Measurements on BaCl2 (Pnma) find a volume of 29.24 Å³/atom (diffraction). Within SevenNet-0 (machine-learned potential), orthorhombic BaCl2 [Pnma] is found to have a volume of 31 Å^3/atom.

the (010) monoclinic NbLaBa2O6 surface [C2/m] (9.2 Å slab) was studied in PBE, where its average nearest-neighbor distance ⟨dNN⟩ equals 2.171 Å, its film thickness (nucleus to nucleus) equals 8.654 Å and its shortest interatomic contact equals 1.859 Å.

Within HSEsol, a neutral vacant N site (Va_N) (site 4 of 6) in monoclinic AlGaB4N6 [Cm] (cell size N_atoms = 36) is found to have a calculated largest energy gap near the Fermi level of 2.419 eV and a calculated ε(lowest unoccupied) − ε(highest occupied) of 0.000 eV.

Within PBEsol, the (100) orthorhombic HfO2 surface [Pca21] (5.2 Å slab) (remark: doubtful) is found to have a shortest interatomic contact of 1.996 Å.

the (110) beta-AlNi surface (18.2 Å slab) was studied in PBE, where its density of states within about 0.2 eV of the Fermi energy equals 0.469 states/eV per atom.

Within r2SCAN, TiRuGe2O8 [Imm2] (remark: doubtful: it includes the strain energy of another functional's geometry) is found to have a formation energy per atom of -2.0 eV per atom.

Within vdW-DF-cx, the (11-20) trigonal GaInSb2 surface [P3m1] (6.8 Å slab) (remark: doubtful: it includes the strain energy of another functional's geometry) is found to have a surface energy of 0.5 J/m^2.

Within PBE+SOC, a (100) film of SrSnP (about 9 Å thick (on the ordered crystal's own axes), with Sb for the outermost Sn) is found to have a density of states within about 0.2 eV of the Fermi energy of 0.449 states/eV per atom.

Within PBE, a neutral Ge vacancy (next to 1 Si and 3 Sn) in SnSiGe2 [R3m] (28-atom cell) is found to have a density of states within about 0.4 eV of the Fermi energy of 0.216 states/eV per atom.

When bulk Cs2O (R-3m) is measured, the smallest direct gap is 2.2 eV (powder, 4.2 K, optical absorption). Within PBE, the (11-20) rhombohedral Cs2O surface [R-3m] (8.5 Å slab) is found to have a calculated minimum direct energy gap of 0.628 eV.

Within PBE+D3(BJ), a Ga-for-Cd substitution (Ga_Cd) (next to 6 Se) in trigonal Cd3SSe2 [P-3m1] (substitution level 1/12) is found to have a ΔE_sub of -0.1 eV.

Neutral interstitial Cu (Cu_i) in trigonal Si2CGe [P3m1] (cell size N_atoms = 32) was studied in GFN1-xTB (tight binding), where its density of states within about 0.4 eV of the Fermi energy equals 0.159 states/eV per atom.

Within SevenNet-l3i5 (machine-learned potential), an O-for-N substitution (O_N) (site 3 of 3) in monoclinic Nb2Ti3N5 [C2/m] (substitution level 1/15) is found to have a ΔE_sub of -1.2 eV.

Within PBEsol, the (11-20) surface of HfZrCN [P3m1] (6.4 Å film) is found to have a density of states within about 0.2 eV of the Fermi energy of 0.533 states/eV per atom.

the (11-20) trigonal NbVCN surface [P3m1] (8.7 Å slab) was studied in AM05, where its calculated band gap equals 0.0 eV.

rhombohedral Al2BiScO6 [R3] was studied in PBE, where its conduction-band effective mass equals 0.64 m₀.

Experiment gives Bi2Te3 (R-3m) an electron affinity of 5.2 eV. Within r2SCAN+D3(BJ), a two-dimensional crystal of rhombohedral Bi2Te3 [R-3m] (2-layer slab) is found to have an electron affinity of 4.3 eV.

the (001) orthorhombic CrTa2Si6 surface [C222] (19.4 Å slab) was studied in r2SCAN+rVV10 (remark: doubtful), where its density of states within about 0.2 eV of the Fermi energy equals 0.477 states/eV per atom.

Cd substituting for Mg in Mg2VBr6 [P-31m] (1 in 6) was studied in PBEsol, where its ΔE_sub equals 2.0 eV.

Within vdW-DF-cx, the (001) C54 TiSi2 surface [Fddd] (4.2 Å slab) is found to have a density of states within about 0.2 eV of the Fermi energy of 0.792 states/eV per atom.

A sheet of Ge2TeSe [Pmc21] (1 layer) was studied in LDA, where its IP equals 4.6 eV.

Within PBEsol+D3, the (110) surface of zinc-blende CdTe [F-43m] (13.8 Å film) is found to have a surface energy of 0.4 J/m^2.

monoclinic NbHf5N6 [C2/m] was studied in SevenNet-0 (machine-learned potential), where its incompressibility equals 300 GPa.

Within PBE+D3(BJ), a two-dimensional crystal of monoclinic SnHfS3Se [Cm] (2-layer slab) (remark: doubtful) is found to have an IP of 6.4 eV.

Within PBEsol, a neutral vacant Al site (Va_Al) (4-fold site) in hexagonal Al3ScC3 [P63/mmc] (cell size N_atoms = 42) (remark: doubtful: the moment doesn't fit the electron count, so bands are partly filled on this k-mesh) is found to have a total magnetic moment per cell of 0.513 Bohr magnetons and a largest local magnetic moment (spin contribution) of 0.065 Bohr magnetons.

Within PBEsol, V substituting for Fe (6-fold site) in Fe3Co3O8 [R-3m] (1 in 6) (remark: doubtful) is found to have a density of states within about 0.4 eV of the Fermi energy of 0.669 states/eV per atom, a spin polarization around the Fermi energy of -81.38 %, a total magnetic moment per cell of 15 Bohr magnetons and a largest local magnetic moment (spin contribution) of 3.389 Bohr magnetons.

Within HSE06, a neutral Y antisite on the In site (Y_In) in trigonal InScYN3 [P3m1] (cell size N_atoms = 24) is found to have a calculated largest energy gap near the Fermi level of 1.994 eV and a calculated ε(lowest unoccupied) − ε(highest occupied) of 1.994 eV.

Within PBEsol+D3, a two-dimensional crystal of GaInTe2 (remark: doubtful) is found to have an electron affinity of 4.1 eV.

VSSe [P63mc] was studied in PBE+D3(BJ), where its density of states within about 0.2 eV of the Fermi energy equals 0.406 states/eV per atom, its spin polarization around the Fermi energy equals -35.33 % and its largest local magnetic moment (spin contribution) equals 0.736 Bohr magnetons.

Within PBEsol, an In-for-Zn substitution (In_Zn) (site 7 of 7) in trigonal Zn7MgO8 [P3m1] (substitution level 1/21) is found to have a unit cell dimension a of 3.257 Å, a lattice constant c of 20.89 Å, an average nearest-neighbor distance at the 4-coordinate dopant site of 2.092 Å and a relative change in volume per atom of 1.713 %.

the (11-20) rhombohedral GaInPSb surface [R3m] (6.4 Å slab) was studied in HSE06+D3(BJ), where its calculated minimum direct energy gap equals 1.121 eV.

A sheet of Ga2SeS [P-3m1] (4 layers) was studied in LDA, where its calculated band gap equals 1.5 eV.